Crystal; Space group; Case; Theory; Remark; Result; measured
IrSr4O6; R-3c, #167; As dopant on an O site, 1 of 24 replaced; PBE0; doubtful; "calculated maximum bandgap in the neighbourhood of the Fermi energy 1.766 eV; calculated energy separation between the highest filled and lowest empty states 1.766 eV"; -
perovskite YGaO3; Pnma; Ti substituting for Y, 1 in 8; RS-DDH; -; "calculated maximum bandgap in the neighbourhood of the Fermi energy 3.798 eV; calculated energy separation between the highest filled and lowest empty states 3.798 eV; total magnetic moment per cell 1 μ_B; largest on-site spin moment 0.821 μ_B"; -
Ga6InP3As4; R3m, #160; neutral P on the Ga site (site 4 of 6), 42-atom host supercell; HSE06; doubtful; calculated maximum bandgap in the neighbourhood of the Fermi energy 0.461 eV; -
VCsSe3; C2221, #20; neutral vanadium interstitial, 40-atom host supercell; TPSSh; doubtful; "calculated maximum bandgap in the neighbourhood of the Fermi energy 0.372 eV; calculated energy separation between the highest filled and lowest empty states 0.372 eV; total magnetic moment per cell 3 μ_B; largest on-site spin moment 0.884 μ_B"; -
ZnMgSeTe; R3m, #160; -; HSE06; -; "calculated maximum bandgap in the neighbourhood of the Fermi energy 2.468 eV; calculated energy separation between the highest filled and lowest empty states 2.468 eV"; -
AgMg2F5; Cmcm, #63; -; HSE06; -; "calculated maximum bandgap in the neighbourhood of the Fermi energy 4.328 eV; calculated energy separation between the highest filled and lowest empty states 4.328 eV"; -
NaP4N7; C2/c, #15; Sb dopant on a P site (site 1 of 2), 1 of 16 replaced; DSH; -; "calculated maximum bandgap in the neighbourhood of the Fermi energy 5.867 eV; calculated energy separation between the highest filled and lowest empty states 5.867 eV"; -
wurtzite-stannite SnCdCu2S4; -; Zn dopant on a Cd site, 1 of 4 replaced; HSE06; doubtful; calculated maximum bandgap in the neighbourhood of the Fermi energy 1.284 eV; undoped SnCdCu2S4 (I-42m): band gap 1.37 eV
Mg4RbSb3; R-3m, #166; -; DSH; -; "calculated maximum bandgap in the neighbourhood of the Fermi energy 1.573 eV; calculated energy separation between the highest filled and lowest empty states 1.573 eV"; -
Ge11Si; Pm; As substituting for Si, 1 in 4; HSE06; -; "calculated maximum bandgap in the neighbourhood of the Fermi energy 0.620 eV; calculated energy separation between the highest filled and lowest empty states 0.000 eV"; -
Ti2Mg2SrO7; Imm2, #44; -; HSE06; -; "calculated maximum bandgap in the neighbourhood of the Fermi energy 3.767 eV; calculated energy separation between the highest filled and lowest empty states 3.767 eV"; -
V2Ca3O8; C2/m, #12; -; WC; -; "calculated maximum bandgap in the neighbourhood of the Fermi energy 3.496 eV; calculated energy separation between the highest filled and lowest empty states 3.496 eV"; V2Ca3O8 (R3c): band gap 3.55 eV (powder, UV-vis diffuse reflectance)
SrCO3; Imm2, #44; -; DD-PBE0; -; "calculated maximum bandgap in the neighbourhood of the Fermi energy 8.494 eV; calculated energy separation between the highest filled and lowest empty states 8.494 eV"; -
MnAg2GeS4; I-4, #82; neutral Mn vacancy defect, 32-atom host supercell; r2SCAN+rVV10; -; "calculated maximum bandgap in the neighbourhood of the Fermi energy 1.465 eV; calculated energy separation between the highest filled and lowest empty states 0.000 eV"; -
CrMgCs2H6; P-3m1, #164; neutral Cs vacancy defect, 30-atom host supercell; revTPSS; -; "calculated maximum bandgap in the neighbourhood of the Fermi energy 1.340 eV; calculated energy separation between the highest filled and lowest empty states 0.000 eV"; -
MoCs2F6; P-3m1, #164; neutral H interstitial defect, 27-atom host supercell; HSEsol; -; "calculated maximum bandgap in the neighbourhood of the Fermi energy 3.674 eV; calculated energy separation between the highest filled and lowest empty states 0.118 eV; total magnetic moment per cell 7 μ_B; largest on-site spin moment 1.585 μ_B"; -